{"formula": "CrB-type NbB", "case": "+1.12% shear strain between [010] and [001]", "xc": "DFT-PBEsol", "electron-phonon coupling strength λ": 0.231, "mean free path of electrons at room temperature [nm]": 16.93}
{"formula": "Li₂PdSb", "sg": "#216", "case": "on the lattice of Li2PdAl", "xc": "DFT-PBEsol", "theoretical band gap [eV]": 0.0}
{"formula": "NaN3", "sg": "R-3m", "case": "started as R-3m", "lab value": "formation enthalpy 21.7 kJ/mol (298.15 K)", "xc": "PET-OMat-S (machine-learned potential)", "formation energy from the elements [eV per atom]": -0.2}
{"formula": "Sc₃YN", "sg": "#221", "xc": "DFT-PBEsol", "lowest zone-center optical phonon frequency (negative if imaginary) [cm⁻¹]": 164.6}
{"formula": "LuBr2", "sg": "Fm-3m", "xc": "DFT-PBE", "density of states N(E) averaged over approximately E_F ± 0.2 eV [states/eV per atom]": 0.875, "⟨v_F⟩ [10⁵ m/s]": 3.542}
{"formula": "AlB₂N₃", "sg": "#119", "xc": "DFT-PBEsol", "remark": "doubtful", "direction-averaged hole mass m_h (harmonic mean) [mₑ]": 0.783}
{"formula": "cubic Na₂S", "case": "at 2 GPa", "lab value": "Na2S (Fm-3m) at ambient pressure: volume 23.39 Å³/atom (diffraction)", "xc": "DFT-PBE", "volume per atom [Å^3/atom]": 22}
{"formula": "B2 IrAl", "sg": "Pm-3m", "case": "-1.5% biaxial strain in the (001) plane, other dimensions held", "xc": "DFT-PBEsol", "remark": "without LO-TO splitting", "highest-frequency Γ mode without LO–TO splitting [cm⁻¹]": 315}
{"formula": "Cu3Au-type HfIr₃", "case": "+2.4% biaxial strain in the (001) plane", "xc": "DFT-PBEsol", "basal-plane resistivity scaling figure of merit (ρ_0λ) [10⁻¹⁶ Ω m²]": 8.257, "(ρλ)_c [10⁻¹⁶ Ω m²]": 7.344, "ΔE vs. the undeformed cell [meV/atom]": 22.55, "mean biaxial stress (tension positive) [GPa]": 9.878}
{"formula": "LiAg", "sg": "R-3m", "lab value": "LiAg (Pm-3m): volume 15.90 Å³/atom (diffraction)", "xc": "DFT (LDA)", "volume per atom [Å^3/atom]": 14}
{"formula": "RuCu₂Al", "sg": "#216", "xc": "DFT-r2SCAN", "formation energy from the elements [eV per atom]": -0.2}
{"formula": "zinc-blende BN", "case": "-1.5% uniaxial strain along [110]", "xc": "DFT-PBEsol", "ΔE vs. the undeformed cell [meV/atom]": 3.898, "σ (uniaxial, tension positive) [GPa]": -14.17}